Computed values

InAlAsBi in P3m1, No. 156 was studied in LDA (remark: without LO-TO splitting), where its top zone-centre optical mode equals 289 cm⁻¹.
Within HSE06@PBE, ZnSiO3 in Ibam (+2.4% uniaxial strain along [001], other dimensions held) is found to have a calculated VBM–CBM gap of 5.1 eV.
SnSi4C5 in P3m1, No. 156 was studied in HSE06@PBE, where its calculated direct band gap equals 3.418 eV.
Within PBE0@PBE, MgCdGaAl3O8 in R3m, No. 160 is found to have a calculated VBM–CBM gap of 5.5 eV.
Au was studied in LDA, where its bulk modulus B equals 195 GPa. When it is measured, the bulk modulus is 166 GPa (298 K).
Within GGA-PBEsol, ZrTi2PdSi4 in Pm, No. 6 (uniaxially strained by -3% along [010]) is found to have a longest Ti bond length in the first coordination shell of 2.891 Å and a mean transverse strain ε_trans of 1.277 %.
Within GGA-PBEsol, Pt2Mo-type VNi2 in Immm is found to have a DOS near EF (about ±0.2 eV) of 0.896 states/eV per atom and a mean Fermi velocity ⟨vF⟩ of 3.327 10⁵ m/s.
Within GGA-PBE, Ta2MoCo9 in R3m, No. 160 (-1.6% isotropic strain within the (0001) plane) is found to have a DOS near EF (about ±0.4 eV) of 0.927 states/eV per atom.
KNbO2S in P4mm (+4.5% biaxial strain in the (001) plane) was studied in GGA-PBE, where its a-axis lattice constant equals 4.022 Å, its cell parameter along the c axis equals 5.990 Å, its calculated density equals 3.360 g cm⁻³, its mean nearest-neighbour distance equals 2.242 Å, its shortest K–X distance (X in the first shell) equals 2.831 Å and its longest K bond length in the first coordination shell equals 3.159 Å.
Zr3TiN4 in Imma, No. 74 was studied in LAK (remark: doubtful: it includes the strain energy of another functional's geometry), where its ΔEf equals -1.8 eV/atom.
CaC2-type LaC2 (uniaxially strained by +1.6% along [001]) was studied in r²SCAN, where its cell volume per atom equals 17 Å³/atom. In experiments on unstrained LaC2 (I4/mmm), the volume is 16.95 Å³/atom (diffraction).
TaVO5 in P2/m, No. 10 (at p = 5 GPa) was studied in MACE-MPA-0 (machine-learned potential), where its cell volume per atom equals 13 Å³/atom. Experiment gives TaVO5 (Pnma) at ambient pressure a volume of 16.19 Å³/atom (diffraction).
Ag4AuCuSn2 in Amm2, No. 38 was studied in PET-OMat-S (machine-learned potential), where its GH equals 11.63 GPa, its Hill Young's modulus EH equals 33.18 GPa, its polycrystalline Poisson's ratio ν (Hill average) equals 0.426, its aggregate compressional wave velocity VP equals 2.973 km s⁻¹, its polycrystalline transverse sound velocity equals 1.064 km s⁻¹ and its Debye temperature derived from elastic moduli equals 135.4 K.
PtPdTe4 in P2_1/c, No. 14 (uniaxially strained by -2.4% along [001]) was studied in r²SCAN, where its cell volume per atom equals 24 Å³/atom.
An ultrathin sheet of Ti2Sn2WSe10 was studied in HSE (remark: doubtful: this k-mesh is coarse for a metal), where its electron work function equals 5.6 eV.
Au2AlSn in P-6m2 (-2.25% uniaxial strain along [0001]) was studied in WC, where its DOS near EF (about ±0.2 eV) equals 0.290 states/eV per atom and its mean Fermi velocity ⟨vF⟩ equals 10.70 10⁵ m/s.